Calculated properties

Q: What does PET-OMat-S (machine-learned potential) give for Pb$_{2}$CdSnTe$_{4}$ (Imma, #74) (Imma site ordering, fraction of unlike pairs = 46%)?
A: The atomic volume is 33.1 Å³ per atom.

Q: What does PET-OMat-S (machine-learned potential) give for VCrMnGe (F-43m) (-3.6% uniaxial strain along [110])?
A: The atomic volume is 12.3 Å³ per atom.

Task: estimate the PET-OMat-S (machine-learned potential) result for Mg$_{2}$CoAl (P6$_{3}$/mmc, #194).
Answer: atomic volume 16.8 Å³ per atom

Q: What does DFT-PBEsol give for Sc$_{3}$In$_{3}$SnSe$_{8}$ (R$\bar{3}$m, #166) (at a pressure of 1 GPa)?
A: The atomic volume is 24.9 Å³ per atom.

Task: estimate the DFT-r2SCAN result for RuMoCa2O6 (C2/m).
Answer: atomic volume 11.2 Å³ per atom

Q: What does DFT-PBEsol give for stannite-type Cu$_{2}$CdGeTe$_{4}$ (uniaxial strain ε = +1% along [001])?
A: The atomic volume is 27.9 Å³ per atom.

Q: What does DFT-r2SCAN give for MoZr3CN3 (P4/mmm)?
A: The atomic volume is 11.7 Å³ per atom.

Task: estimate the PET-OMat-S (machine-learned potential) result for HfZr$_{2}$Ni$_{4}$Ge$_{4}$ (Immm, #71) (uniaxial strain ε = +0.5% along [100]).
Answer: atomic volume 15.2 Å³ per atom

Task: estimate the DFT-PBEsol result for Li$_{2}$MgSi (F$\bar{4}$3m, #216).
Answer: atomic volume 15.9 Å³ per atom

Task: estimate the DFT-HSE06 result for PuAl$_{3}$ (Pm$\bar{3}$m, #221) (remark: not the ground state).
Answer: atomic volume 19.2 Å³ per atom

Task: estimate the GFN1-xTB (tight binding) result for IrRu$_{6}$ (R$\bar{3}$m, #166).
Answer: atomic volume 14.2 Å³ per atom

Task: estimate the DFT-r2SCAN result for TiTaNbMo6 (P312) (+0.75% biaxial strain in the (0001) plane).
Answer: atomic volume 16.3 Å³ per atom

Task: estimate the DFT (LDA) result for CO2 (Pa-3) (at 8 GPa).
Answer: atomic volume 9.8 Å³ per atom
Experiment gives CO2 (Pa-3) at ambient pressure a volume of 14.82 Å³/atom (150 K, diffraction).

Task: estimate the DFT (LDA) result for HCl3 (P21/m).
Answer: atomic volume 19.3 Å³ per atom

Q: What does PET-OMAD-S (machine-learned potential) give for GaAl$_{6}$P$_{2}$As$_{5}$ (Imm2, #44)?
A: The atomic volume is 22.1 Å³ per atom.

Q: What does DFT-r2SCAN give for CrMn$_{3}$Ni$_{2}$ (Amm2, #38)?
A: The atomic volume is 10.5 Å³ per atom.

Task: estimate the DFT-PBEsol result for CrAl4 (I4/m) (spins alternating (001) planes).
Answer: atomic volume 14.3 Å³ per atom

Q: What does DFT-PBEsol give for D019 WIr$_{3}$ (biaxial ε$_{∥}$ = -1.6%, (11$\bar{2}$0) plane)?
A: The atomic volume is 14.0 Å³ per atom.
When unstrained WIr3 (P63/mmc) is measured, the volume is 14.35 Å³/atom (diffraction).

Q: What does DFT-PBEsol give for FePtBi$_{6}$ (C2/m, #12)?
A: The atomic volume is 27.5 Å³ per atom.

Q: What does rev-vdW-DF2 give for Pt5PdS12 (C2/m)?
A: The atomic volume is 19.1 Å³ per atom.

Task: estimate the DFT-PBEsol result for La$_{2}$Pt$_{2}$Ag (Cmmm, #65).
Answer: atomic volume 23.9 Å³ per atom

Task: estimate the rev-vdW-DF2 result for Ta3MoSe8 (Imm2) (+0.5% uniaxial strain along [100]).
Answer: atomic volume 21.8 Å³ per atom

Q: What does r²SCAN-L give for α-Ti (P63/mmc) (+1% biaxial strain in the (11-20) plane)?
A: The atomic volume is 17.5 Å³ per atom.
Measurements on unstrained Ti (P63/mmc) find a volume of 17.64 Å³/atom (diffraction).

Q: What does PET-MAD-S 1.6 (machine-learned potential) give for ordered AlAs$_{0.8}$Sb$_{0.2}$ (I$\bar{4}$, #82) (uniaxial strain ε = +2.25% along [001])?
A: The atomic volume is 24.3 Å³ per atom.